First-principles data

Rh10SnPb (C2/m, #12), +2% uniaxial strain along [100] by PBEsol -> volume 14.7 Å³ per atom
Ba2P (Fm-3m, #225) by rev-vdW-DF2 -> volume 36.8 Å³ per atom
Cu8SF6 (R-3, #148) by PBEsol -> volume 11.9 Å³ per atom
PdSb2 (palladium diantimonide) (Pnnm, #58) by optB88-vdW -> volume 24.6 Å³ per atom [expt.: PdSb2 (Pa-3): volume = 22.45 Å³/atom (diffraction)]